monoclinic GePO2F5 (C2)
functional: an optimally tuned hybrid (PBE-based)
optimally tuned α_SR: 43.0 %
spread Ω of the Wannier function used in the optimal tuning: 0.54 Å²

tetragonal Dy2MgGe2 (P4/mbm)
functional: r2SCAN meta-GGA
crystal density: 7.43 g/cm³
formation energy with respect to competing phases: -36 meV/atom
DOS at the Fermi level: 0.25 per eV per atom

hexagonal TlYF6 (P-6m2)
functional: HSE06 hybrid DFT
theoretical lowest direct bandgap: 3.95 eV

monoclinic Fe2O3 (iron(III) oxide) (Cc)
functional: r²SCAN+U
crystal density: 4.96 g/cm³
lab value: Fe2O3 (hematite, R-3c): density 5.25 g/cm³

monoclinic Cu2Ga4Te7 (C2)
functional: r2SCAN meta-GGA
mean atomic volume: 29 Å³ per atom

cubic Rh8Hg3Zn3Sn2 (Pm-3m)
functional: r2SCAN meta-GGA
bulk modulus: 181 GPa

spinel cadmium ferrite
functional: DFT (PBE)
ΔE_f: -1.1 eV/atom
lab value: formation enthalpy -1069.8 kJ/mol

PbThO3 (Pm-3m), start: r²SCAN
functional: GW (G0W0 from r²SCAN)
theoretical electronic band gap: 1.9 eV

tetragonal Ba2OTe (P4/nmm)
functional: HSE06 hybrid DFT
mean atomic volume: 32 Å³ per atom
lab value: volume 31.49 Å³/atom (200 K, diffraction)

rock-salt CdS (Fm-3m)
functional: r2SCAN meta-GGA
theoretical lowest direct bandgap: 2.39 eV
lab value: CdS (P63mc): band gap 2.42 eV (bulk)

BaC2 (P4/mmm)
functional: r2SCAN meta-GGA
net magnetic moment μ: 0.0 μB/atom

tetragonal NaLiMnO2 (P-4m2), start: HSE06
functional: spin-polarised G0W0 from HSE06
onset of empty d states above E_C in HSE06-based G0W0: 3.20 eV

monoclinic MnFe2GaO4(OH)4 (P2_1)
functional: r2SCAN meta-GGA
maximum local magnetic moment: 3.81 μB
magnetic polarization J: 0.00 T
magnetic energy difference ΔE = E_other − E_FM (lowest-energy other order): -191 meV per magnetic atom

monoclinic HgSO4 (mercuric sulfate) (C2/c)
functional: r²SCANh
theoretical electronic band gap: 3.7 eV
lab value: HgSO4 (Pmn21): band gap 4.13 eV (298 K, UV-Vis-NIR transmittance)

orthorhombic Mn2NiSi6 (Cmmm)
functional: r2SCAN meta-GGA
crystal density: 4.91 g/cm³
formation energy with respect to competing phases: 53 meV/atom
energy of cohesion: 4.56 eV/atom
DOS at the Fermi level: 0.39 per eV per atom

orthorhombic LiSr2PdH5 (Pmmm)
functional: HSE06 hybrid DFT
ΔE_f: -0.5 eV/atom

cubic PtIn6Ge2O9 (Fm-3m)
functional: DFT (PBE)
net magnetic moment μ: 0.0 μB/atom

hexagonal Hf2Re3Ir (P6_3/mmc)
functional: r2SCAN meta-GGA
crystal density: 18.13 g/cm³
formation energy with respect to competing phases: 38 meV/atom
energy of cohesion: 7.63 eV/atom
DOS at the Fermi level: 0.82 per eV per atom

cubic MnSnF6 (Fm-3m)
functional: r2SCAN meta-GGA
crystal density: 3.57 g/cm³
formation energy with respect to competing phases: 9 meV/atom
energy of cohesion: 4.28 eV/atom
lab value: MnSnF6 (LiSbF6 type, R-3): density 3.99 g/cm³ (from X-ray cell)

monoclinic Li4Ag2In (C2/m)
functional: r²SCAN+rVV10
ΔE_f: -0.2 eV/atom

chalcostibite copper antimony disulfide
functional: r²SCAN+D4
mean atomic volume: 21 Å³ per atom
lab value: volume 20.69 Å³/atom (diffraction)

tetragonal HfPt2ZnSb2 (I-42d)
functional: r2SCAN meta-GGA
mean atomic volume: 21 Å³ per atom

spinel Co3Se4 (Fd-3m)
functional: r2SCAN meta-GGA
crystal density: 6.58 g/cm³
formation energy with respect to competing phases: -22 meV/atom
energy of cohesion: 3.81 eV/atom
lab value: density 6.17 g/cm³ (bornhardtite)

monoclinic CrPSe3 (P2_1/m)
functional: r²SCAN+rVV10
mean atomic volume: 22 Å³ per atom

rhombohedral Cs3Mo2Br9 (R3m)
functional: r2SCAN meta-GGA
maximum local magnetic moment: 1.97 μB
magnetic polarization J: 0.00 T

orthorhombic LiScCl3 (Fddd)
functional: r2SCAN meta-GGA
ΔE_f: -2.1 eV/atom

BaI2 (P-62m)
functional: HSE06+D3
theoretical lowest direct bandgap: 3.78 eV
crystal density: 5.47 g/cm³
formation energy with respect to competing phases: -2096 meV/atom
lab value: BaI2 (orthorhombic, Pnma): density 5.15 g/cm³ (298 K)

orthorhombic Na3La3Sn2Ge (Pmc2_1)
functional: HSE06 hybrid DFT
theoretical electronic band gap: 0.0 eV

tetragonal YCrFeSi2 (I-4m2)
functional: r2SCAN meta-GGA
theoretical electronic band gap: 0.0 eV

rhombohedral Y2CI2 (R-3m)
functional: HSE06 hybrid DFT
theoretical electronic band gap: 1.2 eV

rhombohedral Cr2Fe3Ge2 (R3m)
functional: DFT (PBE)
mean atomic volume: 12 Å³ per atom

MgIn (P-6m2)
functional: r2SCAN meta-GGA
mean atomic volume: 24 Å³ per atom
lab value: MgIn (P4/mmm): volume 23.03 Å³/atom (diffraction)